ZnSi2O5 [P2/c]
functional: r2SCAN+rVV10
calculated band-gap energy: 4.73 eV

Ba3SrCu8Te8 [Pm]
functional: HSE06 with spin-orbit coupling
calculated band-gap energy: 1.19 eV

zinc-blende GaAs [F-43m]
functional: HSE06
calculated band-gap energy: 1.45 eV
expt.: band gap 1.42 eV (zincblende, 300 K, spectroscopic ellipsometry)

Na6WSiS8 [I-4]
functional: HSE06
calculated band-gap energy: 1.89 eV